Calculations on Ta2NbC3 (space group I4/mmm) with GGA-PBE yield a theoretical VBM–CBM gap of 0.00 eV.

Calculations on the NbTa2O6(10-10) surface (space group P-3m1) (film thickness 6.3 Å) with GGA-PBE yield a theoretical VBM–CBM gap of 0.00 eV.

Calculations on a sheet of Bi2Te3 (space group R-3m) (2 layers) with HSE06@PBE yield a theoretical VBM–CBM gap of 0.85 eV. In the lab, Bi2Te3 (R-3m) shows a band gap of 0.1 eV (film, 2 layers, Scanning tunnelling spectroscopy).

Calculations on the Zr2N(001) surface (space group P42/mnm) (film thickness 8.2 Å) with LDA yield a theoretical VBM–CBM gap of 0.00 eV.